Calculated properties

r2SCAN+rVV10 predicts that SrIn2P2 (P21/m) has a volume of 25.8 Å³ per atom. As measured, SrIn2P2 (P63/mmc) has a volume of 25.86 Å³/atom (90 K, diffraction).
r2SCAN gives CrMnRh6 (P-6m2) a volume of 13.6 Å³ per atom.
r2SCAN gives NiSi3 (P2_1/m) a volume of 14.0 Å³ per atom.
r2SCAN+rVV10 gives RbAgPu2Te4 (Cmcm) a volume of 34.2 Å³ per atom.
r2SCAN gives Y3Ru3Al (Cmcm) a volume of 20.7 Å³ per atom.
r2SCAN gives Y6P3SeS2 (C2/m) a volume of 22.5 Å³ per atom.
r2SCAN predicts that LaRh2Sn2 (I4/mmm) has a volume of 22.2 Å³ per atom.
r2SCAN predicts that Na2SiN2 (Ibam) has a volume of 12.4 Å³ per atom.
r2SCAN+rVV10 gives U2AuSb4 (P-4m2) a volume of 26.5 Å³ per atom.
r2SCAN gives NbNi14Sn (P4/mmm) a volume of 11.4 Å³ per atom.
r2SCAN gives LaMg9Rh3 (C2/m) a volume of 19.9 Å³ per atom.
r2SCAN gives ZrPd2Au (Pmmn) a volume of 16.8 Å³ per atom.
r2SCAN predicts that La2AgSi3 (Imm2) has a volume of 22.5 Å³ per atom.
r2SCAN gives La3CuZn3 (Imm2) a volume of 24.5 Å³ per atom.
r2SCAN+U gives Li5Ni4AlO10 (P1) a volume of 8.3 Å³ per atom.
r2SCAN+U gives ScHfV2O6 (P1) a volume of 11.3 Å³ per atom.
r2SCAN gives MgAu6Bi (P4/mmm) a volume of 19.0 Å³ per atom.
r2SCAN gives NiIr5 (Amm2) a volume of 13.8 Å³ per atom.
r2SCAN predicts that La6Mg2CoIr (I4/m) has a volume of 33.4 Å³ per atom.
r2SCAN+rVV10 predicts that CaLaN (P3m1) has a volume of 24.2 Å³ per atom.
r2SCAN predicts that CrPd6Pt (P4/mmm) has a volume of 14.8 Å³ per atom.
r2SCAN gives SrAg(HF2)F4 (P-1) a volume of 13.3 Å³ per atom.
r2SCAN gives Fe2TiIn (P4/mmm) a volume of 15.2 Å³ per atom.
r2SCAN+rVV10 predicts that C3H10N2TeZn (Pbcm) has a volume of 10.3 Å³ per atom. Experiment gives it a volume of 10.63 Å³/atom (293 K, diffraction).